crystal & space group & case & functional & remark & result & lab value \\
\hline
CuPtRhS4 & Imma & holes & HSE06 + SOC & - & Seebeck coefficient (1e+18 cm⁻³ doping, 900 K) 614 μV K⁻¹; Seebeck coefficient (1e+19 cm⁻³ doping, 900 K) 651 μV K⁻¹; Seebeck coefficient (1e+20 cm⁻³ doping, 900 K) 455 μV K⁻¹; Seebeck coefficient (1e+21 cm⁻³ doping, 900 K) 254 μV K⁻¹ & - \\
cubic LiI & Fm-3m, cubic & - & DFT (PBEsol) & without LO-TO splitting & highest phonon wavenumber at q = 0 (without LO–TO splitting) 158 cm⁻¹ & LiI (Fm-3m): highest zone-centre phonon 144 cm⁻¹ (film, far-infrared transmission) \\
CrIrAl5 & P4/mmm & - & r2SCAN meta-GGA & - & Ir quadrupolar coupling constant C$_{Q}$ (absolute value) 273 MHz; maximum iridium nuclear quadrupole resonance (NQR) frequency 136 MHz & - \\
CuAuZn3 & Cmcm & - & r2SCAN meta-GGA & - & Au quadrupolar coupling constant C$_{Q}$ (absolute value) 46.3 MHz; maximum gold nuclear quadrupole resonance (NQR) frequency 23.1 MHz & - \\
monoclinic CaZn$_{3}$O$_{4}$ & Cm, monoclinic & chlorine on the oxygen site, 2a site, fractional coordinates 0.31, 0, 0.29, growth limit where the defect forms most readily & r²SCAN with HSE06 band edges & further charges may be stable & defect formation energy ΔH$_{D}$,q (q = 0, E$_{F}$ = E$_{V}$) 0.30 eV & - \\
orthorhombic NbFeCoIr & Pmmm, orthorhombic & - & r2SCAN meta-GGA & - & EFG asymmetry parameter η at the Co site 0.00; EFG tensor eigenvalue V$_{zz}$ for Ir -8.22 ×10²¹ V/m²; EFG asymmetry parameter η at the Ir site 0.41 & - \\
tetragonal TiMnGa$_{2}$ & P4/mmm, tetragonal & - & r²SCAN + SOC & - & magneto-crystalline anisotropy energy density K$_{MCA}$ -0.13 MJ/m³; anisotropy energy E$_{ani}$ -0.050 meV per magnetic atom & - \\
monoclinic BaTi$_{5}$O$_{11}$ & P2$_{1}$/c, monoclinic & neutral vacancy on the titanium sublattice, lattice site 4e, (x, y, z) = (0.29, 0.66, 0.05), at the Ti-rich chemical potential & r2SCAN meta-GGA & - & formation enthalpy 12.33 eV & - \\
orthorhombic SrFe$_{2}$Al$_{10}$ & Cmcm, orthorhombic & - & r2SCAN meta-GGA & With all its spins parallel, the crystal lies 6.8 meV per spin above this order in r2SCAN, which is far less than in the model. So its spins don't follow the model, and none of these values can be relied on & asymptotic Curie temperature 46 K & - \\
tetragonal K$_{4}$NpS$_{5}$ & I4/m, tetragonal & - & r²SCAN+rVV10 shifted to the HSE06 gap & - & direct absorption coefficient at 589 nm 23 per μm & - \\
tetragonal MgFe$_{2}$Rh$_{3}$ & P4/mmm, tetragonal & - & r²SCAN + SOC & - & orbital magnetic moment of iron with spins along the a axis 0.059 Bohr magnetons & - \\
monoclinic ZrGe$_{2}$O$_{6}$ & C2/c, monoclinic & antimony on the germanium site & r²SCAN with HSE06 band edges & - & zero-phonon line for electron capture in charge state 0 3.14 eV; relaxation energy for electron capture in charge state 0 1.93 eV; mean phonon energy ħω for electron capture at q = 0 54 meV; lower bound on the Huang–Rhys factor S for electron capture in charge state 0 35.8; classical electron capture barrier for charge state 0 0.19 eV; PL peak position for radiative electron capture by the 0 charge state 1.20 eV & - \\
CNAS (Ca$_{3}$Al$_{3}$NbSi$_{2}$O$_{14}$) & - & praseodymium on the calcium site, at the defect's most favorable μ limit & r²SCAN with HSE06 band edges & further charges may be stable & defect formation energy ΔH$_{D}$,q (q = 0, E$_{F}$ = E$_{V}$) 0.58 eV & - \\
zinc-blende BeS & - & - & r2SCAN meta-GGA & - & max. EO coefficient r$_{ij}$ 0.28 pm/V; maximum electro-optic figure of merit n³r 3.03 pm/V; maximum electro-optic figure of merit n³r/ε (ε along the field) 0.43 pm/V & - \\
W2Co3Si & P63/mmc & - & r2SCAN meta-GGA & - & elastic stiffness C13 184 GPa & - \\
Be2Sn2As3P & C2 & - & r2SCAN meta-GGA & - & rms vibrational amplitude of beryllium along a single axis at T = 0 K 0.068 angstrom; rms vibrational amplitude of tin along a single axis at T = 0 K 0.037 angstrom; rms vibrational amplitude of arsenic along a single axis at T = 0 K 0.040 angstrom; rms vibrational amplitude of phosphorus along a single axis at T = 0 K 0.048 angstrom & - \\
LaTeCl & P4/nmm & holes & HSE06 + SOC & - & Seebeck coefficient (1e+18 cm⁻³ doping, 600 K) 572 μV K⁻¹; Seebeck coefficient (1e+19 cm⁻³ doping, 600 K) 376 μV K⁻¹; Seebeck coefficient (1e+20 cm⁻³ doping, 600 K) 193 μV K⁻¹; Seebeck coefficient (1e+21 cm⁻³ doping, 600 K) 54 μV K⁻¹ & - \\
tetragonal Nb$_{2}$Co$_{2}$Au & P4/mbm, tetragonal & - & r²SCAN + SOC & - & orbital contribution to the Co magnetic moment with spins oriented along the c axis 0.038 Bohr magnetons & - \\
CdSiAs$_{2}$(101) (I-42d)/PbSe(100) (Fm-3m) heterointerface & - & - & r²SCAN+rVV10 with HSE06 band edges & this method missed its lab check & band offset CBM(CdSiAs$_{2}$) − CBM(PbSe) 0.84 eV & - \\
hexagonal Ba$_{10}$Bi$_{3}$Sb$_{3}$ & P-62m, hexagonal & - & r²SCAN+rVV10 & - & mean atomic volume 43.3 Å3/atom & - \\
monoclinic Sr$_{6}$PdP$_{2}$N & P2$_{1}$/c, monoclinic & - & r²SCAN+rVV10 & - & E above hull 91 meV/atom; atomisation energy per atom 3.70 eV per atom; crystal density 4.09 g/cm³ & - \\
rhombohedral ordered Ga$_{0.5}$Al$_{0.5}$Bi & R3m, rhombohedral & - & r²SCAN+rVV10 & - & DOS(E$_{F}$) (with SOC) 0.05 per eV per atom & - \\
Cr on amorphous SiO2 & - & - & r2SCAN meta-GGA & a learned potential made the glass & rigid work of separation 1.877 J/m² & - \\
NaW2O5(AsO4) & P212121 & Nb on W's site, site 4a at 0.11 0.11 0.65, in the growth that favours it most & r²SCAN with HSE06 band edges & - & formation energy with the Fermi level at midgap 1.19 eV & - \\